Computed values

Task: estimate the optB88-vdW result for Pd2Au7CuSn6 in Pm (remark: doubtful: it includes the strain energy of another functional's geometry).
Answer: E_form 0.0 eV per atom

Task: estimate the DFT-r2SCAN result for PtPd₃ (100) in I4/mmm (3.9 Å film).
Answer: vacuum work function 5.1 eV

Q: What does DFT-HSE06 give for Nb₅SiAs₂ (100) in I4/mcm (10.0 Å film)?
A: The vacuum work function is 4.1 eV.

Q: What does DFT (LDA) give for KLuO₂ in R3̄m?
A: The computed largest spacing between adjacent energy levels near the Fermi level is 3.525 eV and the computed E_LUMO − E_HOMO is 3.525 eV.

Task: estimate the GW (G₀W₀@r²SCAN) result for ZnAl2O4 spinel in Fd-3m.
Answer: computed largest spacing between adjacent energy levels near the Fermi level 6.829 eV and computed E_LUMO − E_HOMO 6.829 eV

Task: estimate the DFT-r2SCAN result for a neutral As vacancy in CsZn4P2As in P4/mmm (32-atom cell).
Answer: average displacement of first-nearest-neighbor atoms away from the defect site -0.232 angstrom and maximum change in position of a host atom 0.253 angstrom

Task: estimate the TASK result for half-Heusler lithium magnesium nitride (110) (7.0 Å film).
Answer: ionization energy 3.8 eV

Q: What does DFT-PBEsol give for RhCo₂Ni₂Al₅ (110) in P4/mmm (4.0 Å film)?
A: The vacuum work function is 4.8 eV.

Task: estimate the optB88-vdW result for Mn₂Au₃Al in P4mm (remark: doubtful: it includes the strain energy of another functional's geometry).
Answer: E_form -0.1 eV per atom

Q: What does DFT-r2SCAN give for a neutral Pt monovacancy (VPt) in Hf₆PtBi in Pm3̄ (32-atom cell)?
A: The density of electronic states g(E) within roughly 0.4 eV on either side of the Fermi level is 0.821 states/eV per atom.

When bulk CuWO4 (triclinic, wolframite-related, P-1) is measured, the band gap is 2.3 eV (300 K, optical absorption).
Q: What does HISS give for triclinic copper tungstate (110) in P1̄ (3.4 Å film) (remark: not the ground state)?
A: The computed electronic band gap is 4.6 eV.

Task: estimate the DFT (LDA) result for Ca₃YAl₈ in P3m1.
Answer: density of electronic states g(E) within roughly 0.4 eV on either side of the Fermi level 0.540 states/eV per atom

Task: estimate the DFT (LDA) result for YSc₂Ir₃ (110) in P4/mmm (6.8 Å film) (remark: doubtful).
Answer: density of electronic states g(E) within roughly 0.2 eV on either side of the Fermi level 0.640 states/eV per atom

Q: What does MACE-MPA-0 (machine-learned potential) give for Pb₂SSe (100) in Pmn2₁ (6.4 Å film)?
A: The surface energy per unit area is 0.4 J/m2.

Q: What does rev-vdW-DF2 give for substitutional Ge on the Si site (GeSi) (9-fold site) in LaPd₆Si₄ in P6̄m2 (1 in 12)?
A: The density of electronic states g(E) within roughly 0.4 eV on either side of the Fermi level is 0.448 states/eV per atom.

Task: estimate the DFT-PBEsol result for Mo₂As₃ (100) in P2₁/m (12.0 Å film).
Answer: vacuum work function 5.1 eV

Q: What does mBEEF give for a neutral S-on-Se antisite (SSe) (site 4 of 7) in Ti₂Pt₂SSe₇ in P3m1 (36-atom cell, from the pure elements) (remark: doubtful: it includes the strain energy of another functional's geometry)?
A: The energy of formation is -0.1 eV.

Task: estimate the DFT-PBEsol result for a neutral interstitial H atom (Hᵢ) in Hf₆PdIn₂ in P6̄2m (27-atom cell).
Answer: density of electronic states g(E) within roughly 0.4 eV on either side of the Fermi level 0.896 states/eV per atom

Q: What does BLYP give for CdZn₂S₃ (112̄0) in R3m (7.8 Å film) (remark: doubtful: it includes the strain energy of another functional's geometry)?
A: The surface energy per unit area is 0.3 J/m2.

Q: What does DFT-PBEsol give for Cd₄ZnO₅ (112̄0) in R3m (3.5 Å film)?
A: The EA is 4.3 eV.

Task: estimate the DFT-HSE06 result for HfPd₄Zn₅ (101) in P4/mmm (12.1 Å film).
Answer: vacuum work function 4.2 eV

Task: estimate the DD-r²SCANH result for substitutional Cd on the Y site (CdY) in gamma-yttrium disilicate in P2₁/c (1 in 8).
Answer: computed largest spacing between adjacent energy levels near the Fermi level 5.694 eV, computed E_LUMO − E_HOMO 1.862 eV, M_tot per cell 1 μ_B and maximum site-projected spin moment 0.579 μ_B

Task: estimate the DFT-r2SCAN result for Li substituting for Zn (6-fold site) in TaZn2 in P63/mmc (1 in 24).
Answer: energy of substitution 0.9 eV

Q: What does DFT-PBEsol give for Sn₅Si in Cmc2₁?
A: The density of electronic states g(E) within roughly 0.4 eV on either side of the Fermi level is 0.099 states/eV per atom and the ΔE_mix vs. Cmcm Si and Cmcm Sn is 62.89 meV per atom.